Compound; Symmetry; Case; expt.; Method; Remark; Result
Hf3ZrS2Se6; P3m1; neutral Se_S center (site 2 of 2), 36-atom supercell; -; r2SCAN+D3(BJ); -; "average outward relaxation of the first-neighbor shell around the defect 0.043 angstrom; maximum host-atom displacement Δr_max 0.048 angstrom"
Cr8Ru; I4/mmm; neutral Cr vacancy (14-fold site), 27-atom cell; -; HSEsol; -; density of states N(E) averaged over approximately EF ± 0.4 eV 0.553 states/eV per atom
Sc4Pt2AgZn; R-3m; -; -; SevenNet-0 (machine-learned potential); -; bulk modulus B0 103 GPa
CaYSn2; P4/mmm; -; -; r2SCAN+D3(BJ)-ATM+SOC; -; density of states N(E) averaged over approximately EF ± 0.4 eV 0.560 states/eV per atom
Na5HCl4; I4/mmm; -; -; PBEsol+D3(BJ); doubtful: it includes the strain energy of another functional's geometry; formation energy -1.6 eV per atom
orthorhombic CuGeO3; Pmma; -; a = 4.81, b = 8.47, c = 2.941 Å (orthorhombic uniform (undistorted) phase, 300 K, Pbmm setting, diffraction, on the paper's own axes); r2SCAN+D3(BJ); not the ground state; "a 8.248 angstrom; lattice constant b 2.937 angstrom; c 4.845 angstrom"
NbV2Ga2; P4/mbm; -; -; GGA-PBEsol; -; "a 6.750 angstrom; c 3.208 angstrom"
TaN; P-62m; Lu substituting for Ta (6-fold site), 1 in 18; -; SevenNet-l3i5 (machine-learned potential); -; energy of substitution -0.5 eV
W2MoSiC4(11-20) slab; P3m1; thickness t = 4.7 Å; -; HISS+SOC; -; calculated band gap 0.5 eV
La3CrAlS7; P63; neutral O_i center, 24-atom supercell; -; WC; -; "total spin moment ms of the cell 8 Bohr magnetons; largest local magnetic moment (spin contribution) 3.453 Bohr magnetons"
Nb4Mo; I4/m; (110) surface, 10.3 Å film; -; optB88-vdW; -; work function φ 3.3 eV
ThOsSi3; I4mm; neutral Si vacancy (5-fold site), 25-atom cell; -; GGA-PBEsol; -; density of states N(E) averaged over approximately EF ± 0.4 eV 0.357 states/eV per atom
ScIn2N3(010) slab; Immm; thickness t = 9.3 Å; -; HSEsol; -; calculated band gap 1.6 eV
In6N2P3As; P3m1; C_N center (site 2 of 2), 1 of 8 replaced; -; r2SCAN+rVV10; doubtful: the moment doesn't fit the electron count, so bands are partly filled on this k-mesh; "total spin moment ms of the cell 0.682 Bohr magnetons; largest local magnetic moment (spin contribution) 0.076 Bohr magnetons"
Ti3Mo2Ni; P4/mmm; -; -; r²SCAN; -; density of states N(E) averaged over approximately EF ± 0.4 eV 1.050 states/eV per atom
SnW2MoS8; P-6m2; Cl_S center (site 2 of 4), 1 of 24 replaced; -; rVV10; -; energy of substitution 1.2 eV
BaCrO4(110) slab; I41/amd; thickness t = 5.6 Å; bulk BaCrO4 (Pnma): band gap = 2.6 eV; HSE06; -; calculated band gap 4.4 eV
Nb3WMo2(001) slab; Imma; thickness t = 6.8 Å; -; r²SCAN; -; work function φ 4.7 eV
TaNb3Mo; P-1; -; -; optB88-vdW; -; density of states N(E) averaged over approximately EF ± 0.4 eV 1.112 states/eV per atom
Sr2AuSb; Fm-3m; -; -; GGA-PBEsol; -; "calculated maximum bandgap in the neighbourhood of the Fermi energy 0.493 eV; calculated energy gap between occupied and unoccupied states 0.493 eV"
Fe2GeO5(001) slab; Cmcm; thickness t = 4.7 Å; -; r²SCAN; -; net spin moment 1.0 μ_B/atom
Zr2Ni3Sn2; R3m; -; -; r2SCAN+rVV10; doubtful: it includes the strain energy of another functional's geometry; formation energy -0.6 eV per atom
BaAgF6; R-3m; (11-20) surface, 3.8 Å film; -; r²SCAN; -; work function φ 7.7 eV
CrB-type YSi; Cmcm; -; -; vdW-DF3-opt2; -; density of states N(E) averaged over approximately EF ± 0.4 eV 0.541 states/eV per atom
LiCd2GaSe4; I-4; Zn substituting for Li, 1 in 4; -; r²SCAN; -; energy of substitution 2.2 eV
KZnP(11-20) slab; P63/mmc; thickness t = 4.0 Å; -; HISS; doubtful: it includes the strain energy of another functional's geometry; E_surf 0.5 J/m2
cubic perovskite CsCdBr3; Pm-3m; -; volume = 30.28 Å³/atom (diffraction); r²SCAN; -; atomic volume 34 A^3/atom
BaPdAg2In4; R-3m; -; -; GGA-PBEsol; without LO-TO splitting; ω_max(Γ) 144 1/cm
Al2SiSe(110) slab; I-42d; thickness t = 10.1 Å; -; HSE03; -; E_vac − E_VBM 5.4 eV
BaAg2GaGe; P4/nmm; -; -; PET-OMAD-S (machine-learned potential); -; bulk modulus B0 60 GPa
CoZnSnO4; Imma; neutral Sn_Co center, 28-atom cell, μi = μi(pure element); -; HSE06; doubtful: it includes the strain energy of another functional's geometry; E_f 4.2 eV
Al8C3N4; R-3m; Mg substituting for Al (next to 3 C), 1 in 24; -; r2SCAN+SOC; doubtful: it includes the strain energy of another functional's geometry; energy of substitution 3.1 eV